Task: estimate the r²SCAN result for the (11-20) surface plane of C2 W1 Zr1 (P-6m2, #187) (6.1 Å thick film) (remark: doubtful: it includes the strain energy of another functional's geometry).
Answer: surface energy γ 2.5 J/m²

Q: What does RPBE give for diamond cubic Si (Fd-3m)?
A: The volume per atom is 21 Å³/atom.
When it is measured, the volume is 20.02 Å³/atom (diffraction).

Task: estimate the r²SCAN result for the (001) surface plane of Co1 Cu3 (C2/c, #15) (7.0 Å thick film).
Answer: net magnetization 0.5 Bohr magnetons per atom

Q: What does PET-OMat-S (machine-learned potential) give for the (11-20) surface plane of Co1 O2 Pt1 (R-3m, #166) (4.2 Å thick film)?
A: The surface energy γ is 1.4 J/m².

Q: What does GGA-PBEsol give for the Zn(Ga) defect (site 3 of 5) in Al1 Ga5 N6 (Cm, #8) (20% Zn-doped)?
A: The theoretical widest DOS gap near the Fermi level EF is 1.820 eV and the theoretical ε(lowest unoccupied) − ε(highest occupied) is 0.000 eV.

Task: estimate the SevenNet-l3i5 (machine-learned potential) result for Ti4Ni4Si3Ge (Pm).
Answer: isotropic shear modulus μ (Hill approximation) 64.12 GPa, Young's modulus (Voigt–Reuss–Hill average) 170.3 GPa, highest Γ-point phonon frequency of the simulation cell 369.9 cm^-1, mixing energy relative to TiNiGe and TiNiSi in the Pnma structure 2.595 meV atom⁻¹, ν_VRH 0.328 and polycrystalline longitudinal elastic wave velocity vl 6.455 km/s

Q: What does vdW-DF-cx give for C2 Pb1 Si1 (R3m, #160) (biaxially strained by -1% in the ordered crystal's own (0001) plane)?
A: The theoretical widest DOS gap near the Fermi level EF is 0.369 eV and the theoretical ε(lowest unoccupied) − ε(highest occupied) is 0.369 eV.

Q: What does r²SCAN give for the Bi(Te) defect (next to 2 Hg and 2 Zn) in Hg2 Te3 Zn1 (Imm2, #44) (6.67% Bi-doped)?
A: The lattice parameter along the a axis is 4.534 Å, the b-axis lattice constant is 13.63 Å, the lattice constant c is 6.422 Å, the mean dopant–neighbour distance over the 4 closest atoms is 2.744 Å and the relative change in mean atomic volume is 0.164 %.

Task: estimate the PBE0@PBE result for the (11-20) surface plane of ordered Mg0.5Zn0.5Se (P3m1, #156) (6.2 Å thick film).
Answer: ionisation energy 7.0 eV

Q: What does PBE+D3(BJ) give for a neutral Te-on-S antisite in Ga4TeSe2S (P3m1) (32-atom cell)?
A: The average nearest-neighbor outward relaxation at the defect site is 0.106 Å and the maximum atomic displacement in the host lattice is 0.107 Å.

Task: estimate the vdW-DF-C09 result for a (100) film of VO2 (about 11 Å thick, with Se for the outermost O).
Answer: electronic DOS in a window of about ±0.2 eV centered on the Fermi energy 0.469 states/eV per atom, spin polarization near the Fermi level 81.95 % and largest atomic spin magnetic moment 1.281 μB

Q: What does r²SCAN give for the V(Ti)[0] defect (site 2 of 2) in ordered Zr0.25Ti0.75O2 (Cmmm, #65) (24 atoms per supercell) (remark: doubtful)?
A: The largest atomic spin magnetic moment is 1.151 μB.

Task: estimate the PBE+D3(BJ) result for the V(Sb)[0] defect (6-fold site) in antimony telluride (Sb2Te3) (Pnma, #62) (in the antimony-rich limit, using a cell of 40 atoms).
Answer: formation enthalpy 1.6 eV

Task: estimate the rVV10 result for vanadyl molybdate (VMoO5) (P4/n, #85).
Answer: volume per atom 13 Å³/atom
In the lab, it shows a volume of 13.30 Å³/atom (diffraction).

Q: What does GGA-PBEsol give for LaAgF4 (R-3m)?
A: The C33 is 65.73 GPa, the C44 is 10.53 GPa, the ν_VRH is 0.363, the polycrystalline longitudinal elastic wave velocity vl is 3.930 km/s, the S-wave velocity of the polycrystalline material is 1.823 km/s and the Debye temperature ΘD from the average sound velocity is 242.4 K.

Task: estimate the LDA result for Hf1 Mo1 S4 Se4 W2 (Pm, #6) (remark: doubtful).
Answer: electronic DOS in a window of about ±0.4 eV centered on the Fermi energy 0.321 states/eV per atom